DFT results

NaBaAgHfS4 in I-4 by HSE -> calculated VBM–CBM gap 3.0 eV
WAs in P4/nmm by HSE03 -> calculated VBM–CBM gap 0.0 eV
TaZr2C in Cmmm by DFT-LDA -> calculated VBM–CBM gap 0.0 eV
Ba$_2$UAg$_2$S$_5$ in C2/m, monoclinic by GGA-PBEsol (remark: doubtful: the gap is so narrow that the bands may be crossed or inverted) -> calculated VBM–CBM gap 0.0 eV
In$_2$Ga$_2$PSb$_3$ in P3m1, trigonal by optPBE-vdW -> calculated VBM–CBM gap 0.0 eV
Lu2Sc6SbAs7 in Imm2, -2% uniaxial strain along [010] by HSE -> calculated VBM–CBM gap 0.0 eV
Ag$_2$GeS$_3$ in Cmc2$_1$, orthorhombic by evGW0@r²SCAN -> calculated VBM–CBM gap 1.8 eV; vs measured: optical gap = 2.04 eV (extrapolated as for an indirect gap, at an unstated temperature, by diffuse reflectance, on a polycrystalline sample)
K2AlGaSe4 in C2, C2 order with 100% unlike pairs by HSE -> calculated VBM–CBM gap 3.6 eV
TaPt3S3Se5 in P3m1 by r²SCAN+D3(BJ) -> calculated VBM–CBM gap 0.0 eV
bismuth oxyselenide (Bi$_2$O$_2$Se) in I4/mmm, tetragonal by r²SCAN0 -> calculated VBM–CBM gap 2.1 eV
Zr$_3$Ti$_2$S$_7$Se$_3$ in P3m1, trigonal by rev-vdW-DF2 -> calculated VBM–CBM gap 0.0 eV
Sc$_4$PtCo$_2$Ga in R$\bar{3}$m, rhombohedral by vdW-DF-cx -> calculated VBM–CBM gap 0.0 eV
BaCaSn$_2$O$_6$ in P4/mmm, tetragonal by evGW0@r²SCAN -> calculated VBM–CBM gap 3.4 eV
HfSSe in P6$_3$mc, hexagonal by QSGW -> calculated VBM–CBM gap 1.8 eV
HfMnSb in P4/nmm, tetragonal by HSE -> calculated VBM–CBM gap 0.0 eV
LiNbS$_3$ in R$\bar{3}$, rhombohedral by PBEsol+DMFT -> calculated VBM–CBM gap 1.1 eV
Li$_4$CdN$_2$ in C2/m, monoclinic, (0001) biaxial strain, ε = +2.4% by PBE0-1/3 -> calculated VBM–CBM gap 2.8 eV
IrCoRhAl$_4$ in Amm2, orthorhombic, (001) biaxial strain, ε = -1% by r²SCAN -> calculated VBM–CBM gap 0.0 eV
NpRu$_2$Si$_2$ in I4/mmm, tetragonal by LDA (VWN) -> calculated VBM–CBM gap 0.0 eV
Be2SSe in I-42d by GGA-PBEsol -> calculated VBM–CBM gap 2.6 eV
Hf$_2$Cr in C2/m, monoclinic by HSE12s -> calculated VBM–CBM gap 0.0 eV
CH3Cl in Cmc21, at 4.5 GPa by HSE06+D3 -> calculated VBM–CBM gap 7.3 eV
Ta$_3$CoPd$_2$Ge$_3$ in Amm2, orthorhombic by WC -> calculated VBM–CBM gap 0.0 eV
Sn$_2$Pt$_3$SSe$_9$ in Cm, monoclinic by r²SCAN+rVV10 -> calculated VBM–CBM gap 0.7 eV
Mg$_4$Pt$_2$Ag in R$\bar{3}$m, rhombohedral by HSE03 -> calculated VBM–CBM gap 0.0 eV
TiSnPtSe$_6$ in P312, trigonal, at p = 4 GPa by B3LYP (remark: doubtful: the k-points may have missed a band edge, or a crossing of bands) -> calculated VBM–CBM gap 0.7 eV
Hf2TeSH2Br2 in Pm by GW (G0W0 from r²SCAN) -> calculated VBM–CBM gap 2.6 eV
Y$_2$Pt$_3$PdGa$_2$ in P3m1, trigonal by HSE -> calculated VBM–CBM gap 0.0 eV
C8H9N3O2Se2 in P-1 by HSE06+D3(BJ) -> calculated VBM–CBM gap 3.3 eV
Ag$_2$In$_2$GaSn$_3$ in C222, orthorhombic by HSE (remark: doubtful: it relaxed to a cell whose proportions differ from the given one's by over 8%) -> calculated VBM–CBM gap 0.0 eV
HfZr$_2$NbS$_8$ in I4/mmm, tetragonal by r²SCAN -> calculated VBM–CBM gap 0.0 eV
FeMg$_6$Ge$_2$ in P$\bar{6}$2m, hexagonal by HSE03 -> calculated VBM–CBM gap 0.0 eV